Calculated properties

PBEsol run on In3GaAs4 in Pmm2, +1% biaxial strain in the (001) plane finished: maximum first-shell Ga–neighbour separation r_max = 2.519 angstrom, strain component in the direction normal to (001) = -1.175 %
GFN1-xTB (tight binding) run on ZrSSe in P3m1, No. 156 (remark: doubtful: it relaxed to a cell whose proportions differ from the given one's by over 8%) finished: DOS near EF (about ±0.4 eV) = 0.585 states/eV per atom
PBE run on Co4GeSi3 in Pm, at 16 GPa finished: DOS at the Fermi level = 0.537 states/eV per atom, DOS spin polarization near EF = -15.86 %, maximum atom-resolved spin moment = 0.295 Bohr magnetons
PBEsol run on Pb2SnTiO6 in P4mm finished: minimum optical phonon frequency ω_min at the Γ point (imaginary modes negative) = 26.68 1/cm
PBEsol run on MoSTe, sheet (remark: doubtful) finished: ionisation energy = 4.53 eV
r²SCAN run on PtWSe4 in P2/m finished: DOS near EF (about ±0.2 eV) = 0.507 states/eV per atom
PBEsol run on TiMoN in I-4m2 finished: cell parameter a = 4.204 angstrom, c = 7.950 angstrom, density = 7.462 g/cm³, average nearest-neighbor distance = 2.062 angstrom, shortest Mo–neighbor distance in the first coordination shell = 2.056 angstrom, maximum first-shell Mo–neighbour separation r_max = 2.103 angstrom
PBE run on Ni₂CuO₃ in C2/m, No. 12 finished: DOS near EF (about ±0.4 eV) = 0.447 states/eV per atom, DOS spin polarization near EF = -8.19 %, maximum atom-resolved spin moment = 1.296 Bohr magnetons
PET-MAD-S 1.6 (machine-learned potential) run on Na2CuCl3 in P-3m1, at 6 GPa finished: atomic volume = 17.6 Å³/atom
optB88-vdW run on SiO2 in P6222, +3% biaxial strain in the (0001) plane, other dimensions held finished: calculated smallest direct gap = 5.491 eV; vs experiment: unstrained SiO2 (P42/mnm): optical gap = 8.75 eV (single crystal, 290 K, optical absorption threshold)
PET-OMat-S (machine-learned potential) run on Sn₂Nb₃Ta₃ in Pmm2, No. 25 finished: atomic volume = 18.9 Å³/atom
LDA run on HgZnSe₂ in P4̄m2, No. 115 (remark: doubtful) finished: isotropic shear modulus μ (Hill approximation) = 20.06 GPa, modulus of elasticity (Hill average) = 54.48 GPa, elastic tensor component C11 = 94.45 GPa, elastic tensor component C12 = 40.29 GPa, elastic tensor component C13 = 56.04 GPa, elastic tensor component C33 = 82.67 GPa
BLYP run on Sn₄Pt₃PdTi₄ in P4̄3m, No. 215, +6.75% shear, axes [110] and [001] finished: calculated smallest direct gap = 0.542 eV
LDA run on ReMoS₄, 2D sheet finished: work function Φ = 4.70 eV
GW (G₀W₀@PBE) run on Al₂AsSb in R3m, No. 160, +2% strain applied along the [112̄0] axis finished: calculated energy band gap = 1.11 eV
PBE run on LiCsH₄SO₅ in Cm, No. 8, (001) in-plane biaxial strain of +1.5% finished: effective mass of electrons = 1.05 m₀
LDA run on MoSnS₄ in P6̄m2, No. 187, at p = 1.5 GPa (remark: doubtful: the gap is so narrow that the bands may be crossed or inverted) finished: calculated smallest direct gap = 1.147 eV
SevenNet-0 (machine-learned potential) run on NiPt₃Ge₂Si₂ in Pm, No. 6 finished: incompressibility = 148 GPa
rev-vdW-DF2 run on Pb₄Nb₄C₅Ge₃ in P3m1, No. 156 finished: formation enthalpy = 0.77 eV per atom
PBEsol run on Al₂Ga₃InN₆ in R3, No. 146, (0001)-plane biaxial strain: +3%, cell clamped out of plane finished: effective mass of electrons = 0.17 m₀
PBE run on TaNb2TiN4 in R3m finished: atomic volume = 10.5 Å³/atom
SevenNet-0+D3(BJ) (machine-learned potential) run on TaLuO₄ in P2₁, No. 4 (remark: without LO-TO splitting) finished: highest Γ-point phonon frequency = 787 1/cm
PET-MAD-S 1.6 (machine-learned potential) run on NbP in Fm3̄m, No. 225 finished: total energy with respect to the I41md structure = 458.6 meV atom⁻¹
HSE06 run on GaBAs2 in P-4m2 finished: calculated energy band gap = 1.18 eV
PET-MAD-S 1.6 (machine-learned potential) run on inverse perovskite BaLiH₃ finished: formation enthalpy = -0.61 eV per atom
PBEsol run on W₃NbO₈, 2D sheet finished: average nearest-neighbor distance = 2.022 angstrom, distance between the outermost atomic planes = 2.420 angstrom, cell parameter a = 2.845 angstrom, lattice constant b = 9.872 angstrom, mean bond length between the O site and its 3 nearest neighbours = 2.038 angstrom
PET-OMat-S (machine-learned potential) run on Cu₄Ni in R3̄m, No. 166, -2.4% strain applied along the [0001] axis finished: strain energy = 4.852 meV atom⁻¹, uniaxial stress (tension positive) = -5.631 GPa
GW (G₀W₀@PBE) run on GeH₂ in P2₁2₁2₁, No. 19 finished: calculated smallest direct gap = 2.051 eV
vdW-DF2 run on Mn₂Rh₂SbIn₃ in Pm, No. 6, cell parameters taken from Mn₂Rh₂SbBi₃ finished: calculated energy band gap = 0.00 eV
PBE run on RhFe₃ in Fm3̄m, No. 225 finished: net spin moment = 2.30 μB per atom; vs experiment: Fe0.75Rh0.25 (alloy): saturation moment per atom = 2.39 μB (0 K)
PBE run on MoGeSi in I4mm finished: DOS near EF (about ±0.2 eV) = 0.136 states/eV per atom
HSE06 run on HfSnSi₂O₈ in Pmmm, No. 47 finished: calculated smallest direct gap = 3.463 eV